r2SCAN meta-GGA predicts that LuGaAl2O6 (R3) has a theoretical smallest direct gap of 4.790 eV.
r2SCAN meta-GGA gives GaAlO3 (R-3c, rhombohedral) a hole mass (harmonic mean over directions) of 0.856 m_e.
r2SCAN meta-GGA predicts that Ca4Mn9O17 (C2, monoclinic) has a net moment of 1.23 μB/atom.
rev-vdW-DF2 predicts that Cd2PI (P3m1, trigonal) (-2.4% biaxial strain in the (0001) plane) has a strain normal to the (0001) plane of 1.318 %.
r2SCAN meta-GGA predicts that RuPt (P4/mmm) (+0.8% biaxial strain in the (001) plane) has a lattice constant a of 2.736 Å, a lattice constant c of 3.875 Å, a density of 16.95 g/cm³, a mean distance to the nearest neighbour of 2.736 Å, a shortest distance from Pt to its first shell of neighbours of 2.736 Å and a longest distance from Pt to its first shell of neighbours of 2.738 Å.
TPSS gives CoNbO2S2 (Pm, monoclinic) (at 8 GPa) a theoretical smallest direct gap of 0.727 eV.
PET-OMat-S (machine-learned potential) gives AgCo3InBi (P-6m2) (remark: without LO-TO splitting) a top optical phonon of 211 cm-1.
SevenNet-l3i5+D3(BJ) (machine-learned potential) gives CSi3O8 (P3m1, trigonal) a volume of 15.2 Å³/atom.
DFT (PBEsol) gives NaLaTi2O6 (P4/mmm) a theoretical band gap of 1.96 eV.
r2SCAN meta-GGA gives an atomically thin sheet of Zr4S5Se3 (remark: doubtful) a mean electron mass of 0.45 m_e.
DFT (PBE) gives LiPd (P-6m2, hexagonal) a density of states within about 0.2 eV of the Fermi level of 0.321 states/eV per atom and a mean Fermi velocity of 7.502 10⁵ m/s.
GFN1-xTB (tight binding) predicts that AuB3As3 (Pm) has a volume of 18.5 Å³/atom.
DFT (PBE) predicts that Ta4NiAs (P4/mcc, tetragonal) has a net moment of 0.02 μB/atom.
DFT (PBEsol) predicts that RbOH (P21/m) (+1.5% biaxial strain in the (010) plane) has a mean electron mass of 0.43 m_e.
HSEsol gives silver chromium disulfide (R3m, rhombohedral) (+2% biaxial strain in the (0001) plane) a theoretical band gap of 1.82 eV.
DFT (PBEsol) predicts that Ba2SrSi6N2O12 (P3, trigonal) (at 6 GPa) has a mean electron mass of 0.50 m_e.
r2SCAN meta-GGA gives corundum-type Mg4Ta2O9 (P-3c1) (+3% biaxial strain in the (11-20) plane) a volume of 11.2 Å³/atom. In experiments on unstrained Mg4Ta2O9 (P-3c1), the volume is 10.82 Å³/atom (diffraction).
DFT (PBE) predicts that an atomically thin sheet of H4MgCdO4 has a theoretical band gap of 2.75 eV.
r2SCAN meta-GGA predicts that an atomically thin sheet of germanium(II) selenide (+1% uniaxial strain in its plane, at right angles to a shortest lattice vector) has a theoretical band gap of 1.03 eV.
MACE-MPA-0+D3(BJ) (machine-learned potential) predicts that InAlP2 (P-4m2) (on the lattice of GaAlP2) has a shear modulus (Hill average) of 28.42 GPa, a Young's modulus (Hill average) of 79.28 GPa, an elastic constant C11 of 183.6 GPa, an elastic constant C12 of 78.22 GPa, an elastic constant C13 of 116.3 GPa and an elastic constant C33 of 140.7 GPa.
PBE+U predicts that Mn2HfCrO6 (Pmm2, orthorhombic) has a lattice constant a of 5.504 Å, a lattice constant b of 5.539 Å and a lattice constant c of 4.282 Å.
WC predicts that ScGaN2 (P4/mmm, tetragonal) (-2.4% uniaxial strain along [100]) has a theoretical band gap of 0.00 eV.
DFT (PBEsol) predicts that NbTaGa6 (C2/m, monoclinic) has a density of 9.242 g/cm³, a mean distance to the nearest neighbour of 2.676 Å, a lattice constant a of 9.464 Å, a lattice constant b of 3.786 Å, a lattice constant c of 7.574 Å and a β of the conventional cell of 113.6 °.
PET-MAD-S 1.6 (machine-learned potential) gives MgTe3 (P-42_1m, tetragonal) (-3% biaxial strain in the (001) plane) a lowest optical phonon at the zone centre (negative if imaginary) of 24.05 cm⁻¹.